[DFT (PBEsol)] tetragonal Ga2 S2 Te1 (space group I41md), ε_biax = +1.6% in the (001) plane: electron effective mass = 0.40 mₑ
[DFT (PBE)] orthorhombic Mo1 O6 Re1 (space group Cmmm), in the WMoO6 lattice: mean nearest-neighbour distance = 1.894 angstrom, average Re-site bond length (6 nearest neighbors) = 1.893 angstrom
[PBE+D3(BJ)] trigonal S3 Se1 Sn2 (space group P3m1): formation enthalpy = -0.50 eV/atom
[PET-OMat-S (machine-learned potential)] monoclinic Al1 Ga3 N4 (space group Cm), ε_biax = -1% in the (001) plane: E_strained − E_unstrained = 2.552 meV per atom, half-trace of the in-plane stress tensor (compression negative) = -3.627 GPa
[DFT (PBEsol)] tetragonal Ag1 I2 Tl1 (space group P4/mmm): average volume per atom = 30.2 Å³ per atom; vs experimental value: Ag1 I2 Tl1 (I4/mcm): volume = 33.30 Å³/atom (diffraction)
[PET-OMat-S (machine-learned potential)] tetragonal Cu3 Fe1 (space group P4/mmm), ε_biax = -1.2% in the (001) plane (remark: doubtful): E_strained − E_unstrained = 1.088 meV per atom, half-trace of the in-plane stress tensor (compression negative) = -1.274 GPa
[MACE-MPA-0 (machine-learned potential)] rhombohedral As4 Ga1 In3 (space group R3m): average volume per atom = 28.3 Å³ per atom
[r2SCAN meta-GGA] Ba2ZrSnO6 (space group P4/mmm): cell length a = 4.182 angstrom, c-axis length = 8.301 angstrom, volumetric mass density = 6.640 g/cc, mean nearest-neighbour distance = 2.245 angstrom, shortest bond length from Ba to its first coordination sphere = 2.925 angstrom, longest Ba–neighbour distance in the first coordination sphere = 2.967 angstrom
[LAK] hexagonal Hf1 N2 W1 (space group P-6m2): DOS near EF (about ±0.2 eV) = 0.184 states/eV per atom, average Fermi velocity = 2.774 10⁵ m/s
[TPSS] monoclinic Al2 Mg3 N4 (space group C2/c), +3% axial strain in the [001] direction: computed band gap = 2.54 eV
[DFT (PBEsol)] Nb2AsP (space group Imm2), -1.5% biaxial strain in the (001) plane: average volume per atom = 16.4 Å³ per atom
[MACE-MPA-0 (machine-learned potential)] hexagonal B1 Co4 Lu1 (space group P6/mmm): formation enthalpy = -0.33 eV/atom
[DFT (PBE)] monoclinic Al9 Fe2 Mn1 Y1 (space group C2/m): cell length a = 5.059 angstrom, lattice parameter b = 12.58 angstrom, c-axis length = 6.700 angstrom, β (conventional cell) = 111.7 deg
[GFN1-xTB (tight binding)] diamond-cubic germanium (space group Fd-3m): average volume per atom = 24.4 Å³ per atom; vs experimental value: volume = 22.63 Å³/atom (298 K, diffraction)
[DFT (PBE)] cubic magnesium fluorozirconate, at p = 20 GPa: average volume per atom = 13.7 Å³ per atom
[DFT (PBE)] rhombohedral Ca1 Pb3 S2 Se2 (space group R-3m): hole effective mass (harmonic mean over directions) = 0.187 mₑ
[DFT (PBE)] monoclinic In1 Pd2 Sr2 (space group C2/c): DOS near EF (about ±0.2 eV) = 0.431 states/eV per atom
[EAM (force field)] cubic Mo7 W1 (space group Im-3m), -3% axial strain in the [001] direction: E_strained − E_unstrained = 16.73 meV per atom, uniaxial stress (+ tensile, − compressive) = -11.15 GPa
[DFT (PBEsol)] trigonal B1 Si2 Ta1 (space group P3m1): VRH shear modulus G = 70.03 GPa, Hill Young's modulus EH = 184.6 GPa, elastic stiffness coefficient c11 = 232.5 GPa, elastic stiffness coefficient c12 = 96.38 GPa, elastic stiffness coefficient c13 = 139.8 GPa, elastic stiffness coefficient c33 = 368.3 GPa
[r2SCAN meta-GGA] rhombohedral Bi2 Fe1 La1 O6 (space group R3), at p = 15 GPa: magnetic moment per atom = 0.50 μB per atom
[PBE+D3(BJ)] orthorhombic Mg3 O4 Zn1 (space group Pmmm): electron effective mass = 0.29 mₑ
[RPBE] boron monophosphide (BP), 2D form: lowest optical phonon frequency at Γ (imaginary shown as negative) = 258.8 cm⁻¹
[MACE-MPA-0+D3(BJ) (machine-learned potential)] orthorhombic zirconium orthosilicate (ZrSiO4) (space group Imm2): formation enthalpy = -3.04 eV/atom; vs experimental value: ZrSiO4 (phase not stated): formation enthalpy = -2034.7 kJ/mol (298 K)
[DFT (PBEsol)] A15 Nb3Al (space group Pm-3n), -1% biaxial strain in the (110) plane (remark: doubtful): E_strained − E_unstrained = -0.328 meV per atom
[DFT (PBEsol)] rhombohedral C1 Si1 Ta1 V1 (space group R3m), at p = 10 GPa: DOS near EF (about ±0.2 eV) = 0.887 states/eV per atom, average Fermi velocity = 3.488 10⁵ m/s
[GFN1-xTB (tight binding)] hexagonal Nb1 S4 W1 (space group P-6m2): average volume per atom = 16.8 Å³ per atom
[DFT-LDA] tetragonal lead ferrotantalate (Pb2FeTaO6) (space group P4/mmm) (remark: not the ground state): magnetic moment per atom = 0.35 μB per atom
[DFT-LDA] hexagonal Li1 Sn1 Sr1 (space group P63/mmc), ε_biax = +0.5% in the (0001) plane: computed band gap = 0.00 eV
[DFT (PBE)] orthorhombic Ge2 N2 O1 (space group Cmc21): hole effective mass (harmonic mean over directions) = 1.522 mₑ
[DFT (PBEsol)] Bi1 Cl4 K1, 2D form (remark: doubtful): lattice parameter b = 7.919 angstrom
[PET-MAD-S 1.6 (machine-learned potential)] alpha-ditantalum carbide (space group P-3m1), ε_biax = -1.5% in the (0001) plane: E_strained − E_unstrained = 8.934 meV per atom, half-trace of the in-plane stress tensor (compression negative) = -6.889 GPa
[PET-OMAD-S (machine-learned potential)] monoclinic C4 Si3 Sn1 (space group Cm): average volume per atom = 11.6 Å³ per atom